* hexagonal Ni₄ScSi (No. 194): r2SCAN meta-GGA formation energy from the elements -0.46 eV atom⁻¹
* cubic K₂LaO₁₀Sb₃ (No. 195): r2SCAN meta-GGA formation energy from the elements -2.05 eV atom⁻¹
* monoclinic I₆PbPt (No. 15): r²SCAN+rVV10 formation energy from the elements -0.36 eV atom⁻¹
* monoclinic Fe₃Te₄ (No. 12): r2SCAN meta-GGA formation energy from the elements -0.07 eV atom⁻¹
* rhombohedral CaCu₃IrMg (No. 160): r2SCAN meta-GGA formation energy from the elements -0.25 eV atom⁻¹
* triclinic AsIrO₄₀Sn₁₄Ti₄ (No. 2): r²SCANh formation energy from the elements -2.06 eV atom⁻¹
* Ba5BeTa24O66 (P1): r2SCAN meta-GGA formation energy from the elements -3.15 eV atom⁻¹
* tetragonal O₃₆TeW₁₁ (No. 99): HSE06 hybrid DFT formation energy from the elements -1.99 eV atom⁻¹
* tetragonal COTi₂ (No. 141): r2SCAN meta-GGA formation energy from the elements -1.92 eV atom⁻¹
* rhombohedral SeTe₂Y₂ (No. 166): r2SCAN meta-GGA formation energy from the elements -1.76 eV atom⁻¹
* K2Ra2BaO4 (R-3m): r2SCAN meta-GGA formation energy from the elements -2.10 eV atom⁻¹
* MoGaGe (Pnma): r2SCAN meta-GGA formation energy from the elements 0.00 eV atom⁻¹
* monoclinic Na₃Ni₂O₆ (No. 12): r2SCAN meta-GGA formation energy from the elements -1.13 eV atom⁻¹
* monoclinic As₇Cu₂₄IS₃₂ (No. 8): r²SCANh formation energy from the elements -0.26 eV atom⁻¹
* hexagonal Hf₃Li₂N₄ (No. 194): r2SCAN meta-GGA formation energy from the elements -1.61 eV atom⁻¹
* CsSc6Te8 (Pmma): r2SCAN meta-GGA formation energy from the elements -1.39 eV atom⁻¹
* Al2Te3 (Cc): r2SCAN meta-GGA formation energy from the elements -0.55 eV atom⁻¹ [measured: Al2Te3 (phase not stated): formation enthalpy = -78 kcal/mol (298 K, combustion microbomb calorimetry)]
* monoclinic silicon nitride (No. 12): r2SCAN meta-GGA formation energy from the elements -1.18 eV atom⁻¹ [measured: Si3N4 (P63): formation enthalpy = -828 kJ/mol, or -1.226 eV/atom (powder, 298.15 K, fluorine combustion calorimetry)]
* rhombohedral Hf₁₅N₁₆ (No. 166): r²SCAN+rVV10 formation energy from the elements -1.94 eV atom⁻¹
* hexagonal HfNiSb (No. 186): r2SCAN meta-GGA formation energy from the elements -0.56 eV atom⁻¹
* Sc2HfO5 (C2/c): r2SCAN meta-GGA formation energy from the elements -3.79 eV atom⁻¹
* rhombohedral O₆Sn₂TiZr (No. 146): r2SCAN meta-GGA formation energy from the elements -2.60 eV atom⁻¹
* tetragonal AlCo₂Ta (No. 123): r2SCAN meta-GGA formation energy from the elements -0.36 eV atom⁻¹
* TeO3 (Im-3): r²SCAN+rVV10 formation energy from the elements -0.99 eV atom⁻¹ [measured: TeO3 (R-3c): formation enthalpy = -348 kJ/mol (298 K)]